DFT results

monoclinic Na2CO3 (sodium carbonate) [C2/m, #12] (+3% [001] uniaxial strain, lateral dimensions fixed) was studied in PBE+D3, where its electron effective mass equals 0.61 m_0.

Ni2TlS2 [I4/mmm] was studied in r²SCAN (remark: doubtful: it includes the strain energy of another functional's geometry), where its enthalpy of formation equals -0.40 eV atom⁻¹.

monoclinic Cu2ZnCl6 [C2/m, #12] was studied in PBE+D3(BJ), where its enthalpy of formation equals -0.72 eV atom⁻¹.

Within PBEsol, orthorhombic Ba3Sn2O7 [Fmmm, #69] (at the lattice parameters of Sr3Sn2O7) is found to have a calculated E_gap of 2.55 eV.

Within PBE, hexagonal IrRhCu6 [P-6m2, #187] (under 4 GPa pressure) is found to have a mean atomic volume of 12.4 Å³/atom.

Within PBE0, orthorhombic CsSnClI2 [Pmmm, #47] (ε_biax = +1% in the (001) plane) is found to have a calculated lowest direct bandgap of 2.940 eV.

Within PBE, cubic Sr2GaTaO6 (strontium gallium tantalate) [Fm-3m, #225] (ε_biax = +1% in the (110) plane) is found to have a mean atomic volume of 12.9 Å³/atom. Experimentally, unstrained Sr2GaTaO6 (I4/m) has a volume of 12.27 Å³/atom (298 K, diffraction).

Within PBEsol, trigonal Sn2CSi [P3m1, #156] (uniaxial strain ε = +2.4% along [0001]) is found to have a D(E) averaged from about 0.2 eV below to about 0.2 eV above E_F of 0.221 states/eV per atom, a Fermi-surface average of v_F of 4.383 10⁵ m/s, an energy relative to the unstrained structure of 5.651 meV/atom and an axial stress under uniaxial loading (tensile positive) of 3.560 GPa.

Within PBEsol, Ba6AgIn [P-6m2] (remark: doubtful) is found to have a mean atomic volume of 41.5 Å³/atom.

Within PBE, rock salt chromium nitride [Fm-3m, #225] (remark: not the ground state) is found to have a net magnetic moment μ of 1.38 μB per atom.

tetragonal MoSn2 [I4/mmm, #139] was studied in PBEsol, where its Θ_D (elastic) equals 390.2 K.

Ag7In3 [P3m1] was studied in PBE (remark: doubtful: the k-mesh, or the interpolation on it, may be too coarse), where its a-axis lattice constant equals 3.053 Å, its c equals 25.14 Å, its ρ_calc equals 8.995 g/cm3, its average nearest-neighbor distance ⟨d_NN⟩ equals 2.963 Å, its minimum distance from In to its nearest neighbors equals 3.049 Å and its largest In–ligand distance in the first coordination shell equals 3.755 Å.

PbZnSSe [P4/mmm] (on the lattice of PbCdSSe) was studied in rSCAN, where its D(E) averaged from about 0.2 eV below to about 0.2 eV above E_F equals 0.187 states/eV per atom and its Fermi-surface average of v_F equals 6.833 10⁵ m/s.

Within PBE, tetragonal PbCaRu2O6 [I-42m, #121] is found to have a net magnetic moment μ of 0.05 μB per atom.

tetragonal GaBP2 [P-4m2, #115] (at the lattice parameters of InBP2) was studied in PET-OMat-S (machine-learned potential) (remark: without LO-TO splitting), where its highest-frequency Γ mode without LO–TO splitting equals 584 cm⁻¹.

Within r²SCAN, orthorhombic ZrV [Cmmm, #65] (remark: doubtful) is found to have a net magnetic moment μ of 0.96 μB per atom.

Within PBEsol, YLu3Ni4Sb4 [P-43m] is found to have a calculated E_gap of 0.24 eV.

Within PBE, hexagonal SiC (silicon carbide) [P63mc, #186] (ε_biax = -0.8% in the (0001) plane) is found to have an electron effective mass of 0.42 m_0. In experiments on unstrained SiC (α, wurtzite, P63mc), the electron mass is 0.6 m_e.

trigonal SnSi5C6 [P31m, #157] was studied in PBE, where its enthalpy of formation equals -0.06 eV atom⁻¹.

PbBeS2 [R-3m] was studied in MACE-MPA-0 (machine-learned potential) (remark: without LO-TO splitting), where its highest-frequency Γ mode without LO–TO splitting equals 280 cm⁻¹.

L10 titanium aluminide was studied in PET-OMat-S (machine-learned potential) (remark: without LO-TO splitting), where its highest-frequency Γ mode without LO–TO splitting equals 290 cm⁻¹.

cubic Cd3Zn [Pm-3m, #221] was studied in PBE, where its D(E) averaged from about 0.2 eV below to about 0.2 eV above E_F equals 0.358 states/eV per atom.

Within rev-vdW-DF2, orthorhombic Na2TeO3 (sodium tellurite) [Pma2, #28] is found to have a mean atomic volume of 15.9 Å³/atom. Experiment gives Na2TeO3 (P21/c) a volume of 14.67 Å³/atom (diffraction).

orthorhombic NbMoO5 [Amm2, #38] was studied in PBE (remark: doubtful), where its D(E) averaged from about 0.2 eV below to about 0.2 eV above E_F equals 0.241 states/eV per atom.

Within MACE-MPA-0 (machine-learned potential), monoclinic Ga3Sn [Cm, #8] is found to have an enthalpy of formation of 0.04 eV atom⁻¹.

Within r²SCAN, WP2 [C2/m] (+4.5% shear strain between [010] and [001]) is found to have a calculated E_gap of 0.00 eV. In experiments on unstrained WP2 (Cmc21), the band gap is 0 eV (a metal, no gap).

Within PBEsol, Ru4GeSi [P-6m2] (remark: doubtful: it includes the strain energy of another functional's geometry) is found to have an enthalpy of formation of -0.03 eV atom⁻¹.

Within PET-OMat-S (machine-learned potential), tetragonal Mg2BiVN4 [I-4m2, #119] is found to have a frequency of the lowest Γ-point optical mode (negative values denote imaginary frequencies) of -375.9 cm⁻¹.

GeSi2O6 [C2] (+2% biaxial strain in the (001) plane) was studied in PBEsol, where its energy relative to the unstrained structure equals 1.725 meV/atom and its average in-plane normal stress (+ tensile, − compressive) equals 1.378 GPa.

Within PBEsol, cubic SrFeO3 [Pm-3m] (on the lattice of BaFeO3) is found to have a D(E) averaged from about 0.2 eV below to about 0.2 eV above E_F of 0.233 states/eV per atom, a spin polarization P close to the Fermi level of -23.26 % and a maximum local spin moment of 2.865 μ_B. As measured, unstrained SrFeO3 (perovskite, Pm-3m) has an ordered moment of 2.7 μB (for Fe, 77 K, helical spin structure).

Mn2P [P-62m] was studied in PBEsol, where its net magnetic moment μ equals 1.18 μB per atom.

trigonal NaLiV2O4 [P-3m1, #164] was studied in PBE (remark: doubtful), where its average electronic part of the relative permittivity equals 10.76 and its static refractive index n(0) averaged over directions equals 3.280.